* ScZrGa₂Ge₂ [No. 38], (010)-oriented surface, 5.8 Å thick layer: r2SCAN+SOC work function 3.8 eV
* RuIr2NiSi8 [Cmmm]: DFT-PBEsol density of states within about 0.4 eV of the Fermi level 0.363 states/eV per atom
* ordered Sc₀.₅In₀.₅N [No. 166]: DFT-PBE calculated smallest direct gap 1.535 eV
* InGaN2, (11-20) film, about 8 Å thick (on the ordered crystal's own axes): SCAN ionization energy 5.6 eV
* ordered Hg₀.₇₅Zn₀.₂₅Se₀.₅Te₀.₅ [No. 1], V_Zn⁰ defect, 32-atom supercell, elemental reference states: WC (remark: doubtful: it includes the strain energy of another functional's geometry) formation energy 1.8 eV
* α-cristobalite SiO2 [P41212]: non-SCC DFTB (tight binding) volume 14 Å³ per atom; vs experiment: volume = 14.11 Å³/atom (10 K, diffraction)
* ordered RuGe₀.₅Si₀.₅ [No. 4]: PET-OMat-S (machine-learned potential) bulk modulus 179 GPa
* hexagonal molybdenum disilicide, Zr_Mo defect, 1-in-9 replacement: DFT-r2SCAN lattice constant a 4.650 Å, lattice constant c 6.554 Å, mean distance from the doped site to its 10 nearest neighbours 2.680 Å, change in volume per atom 2.406 %
* Al₃BiO₆ [No. 146]: MACE-MPA-0 (machine-learned potential) volume 10 Å³ per atom
* orthorhombic manganese phosphide, (001)-oriented surface, 5.8 Å thick layer: DFT-PBE density of states within about 0.2 eV of the Fermi level 0.824 states/eV per atom, spin polarisation near the Fermi level -37.17 %, largest spin moment on one atom 2.287 μB
* PdAuSn₈ [No. 21], (100)-oriented surface, 9.9 Å thick layer: DFT (LDA) density of states within about 0.2 eV of the Fermi level 0.524 states/eV per atom
* Ti₃NiSi₄ [No. 6]: DFT-r2SCAN density of states within about 0.4 eV of the Fermi level 0.535 states/eV per atom
* Ge2Sn3 [C2/m]: DFT-r2SCAN density of states within about 0.4 eV of the Fermi level 0.052 states/eV per atom
* PdSe [P63/mmc], (11-20) surface, 3.8 Å film: DFT-PBEsol work function 4.7 eV
* scheelite-type zirconium orthosilicate, (001)-oriented surface, 10.6 Å thick layer: DFT-PBE mean distance to the nearest neighbour 1.745 Å, distance between the film's outermost nuclei 9.683 Å, shortest distance between two atoms 1.668 Å
* titanium aluminide [No. 164]: DFT-PBE lattice constant a 2.955 Å, lattice constant c 8.936 Å
* Fe₃Co [No. 65], (010)-oriented surface, 6.0 Å thick layer: DFT-PBE work function 4.8 eV
* ordered Sn₀.₅Si₁.₅GeC [No. 156], In_Sn defect, 1-in-4 replacement: PBE+D3 density of states within about 0.4 eV of the Fermi level 0.120 states/eV per atom
* Bi₆TeS₅Se₃, nanosheet: DFT-HSE06 ionization energy 6.5 eV
* ordered Ga₀.₈Al₀.₂As [No. 8], (010)-oriented surface, 4.1 Å thick layer: DFT-PBE calculated smallest direct gap 1.778 eV; vs experiment: Ga0.8Al0.2As (alloy, F-43m): band gap = 1.76 eV (film, low temperature, -400 mV bias, photocurrent onset)
* GaScO3 [R32], neutral Ga-on-Sc antisite, 40-atom cell, from the pure elements: PET-OMat-S (machine-learned potential) formation energy 4.2 eV
* antimony arsenide [No. 160], (11-20)-oriented surface, 18.3 Å thick layer: r2SCAN+D4 calculated band gap 0.0 eV; vs experiment: bulk SbAs (R3m): band gap = 0 eV (metallic, no gap)
* Co2Pd [I4/mmm]: DFT-PBE density of states within about 0.2 eV of the Fermi level 0.911 states/eV per atom, mean Fermi velocity 3.589 10⁵ m/s, spin polarisation near the Fermi level -64.33 %, largest spin moment on one atom 1.875 μB
* MnB2 [P6/mmm], (11-20) surface, 7.5 Å film: SevenNet-0 (machine-learned potential) (remark: not the ground state) surface energy 1.9 J/m²
* MnSbS₂Br [No. 12], (010)-oriented surface, 5.7 Å thick layer: DFT-PBE magnetic moment 0.9 μB per atom
* gallium(III) phosphide, (10-10) slab, roughly 10 angstroms thick: PBE0@PBE electron affinity 3.2 eV
* Cd₃MgZn₂O₆ [No. 157], (10-10)-oriented surface, 10.1 Å thick layer: r2SCAN+D4 (remark: doubtful: it includes the strain energy of another functional's geometry) surface energy 0.9 J/m²
* gamma-gallium(II) selenide, nanosheet, 1-layer slab: PET-OMat-S+D3(BJ) (machine-learned potential) cleavage energy 0.3 J/m²
* Bi2Te3-type diindium tritelluride [No. 166]: DFT-PBE density of states within about 0.2 eV of the Fermi level 0.292 states/eV per atom
* W2S3Se [Pmn21]: HSE03 calculated smallest direct gap 1.734 eV
* Li₅Mg [No. 187], (11-20)-oriented surface, 4.6 Å thick layer: DFT-PBEsol surface energy 0.6 J/m²
* HfSnSi2O8 [I-4m2], Sb substituting for Sn, 1 in 4: DFT-PBEsol (remark: doubtful: it includes the strain energy of another functional's geometry) substitution energy 1.7 eV